Calculated properties

Within HSE06, Ga2K2As3 (P2_1/c, no. 14) is found to have a lattice constant a of 13.85 Å, a lattice constant b of 6.784 Å, a lattice constant c of 15.78 Å, a density of 3.964 g/cm³, a mean distance to the nearest neighbour of 2.699 Å and a β of the conventional cell of 90.31 °. In the lab, it shows a = 13.782, b = 6.739, c = 15.644 Å (diffraction structure determination, on the paper's own axes).
Within HSE06, Pb2ZnS2Se (Cmc21) (-0.5% biaxial strain in the (001) plane) is found to have a calculated smallest direct gap of 2.222 eV.
Within revPBE0, TaYN2O (Pmc2_1, no. 26) is found to have a calculated band gap of 4.39 eV. Measurements on TaYN2O (alloy, Pnma) find a band gap of 2.1 eV (diffuse reflectance).
Within PET-OMAD-S (machine-learned potential), PbPd6Sb (P4/mmm, no. 123) is found to have an elastic constant C44 of 57.42 GPa, a Poisson's ratio (Hill average) of 0.342, a longitudinal speed of sound in a polycrystal of 4.192 km/s, a transverse speed of sound in a polycrystal of 2.053 km/s and an elastic Debye temperature of 271.6 K.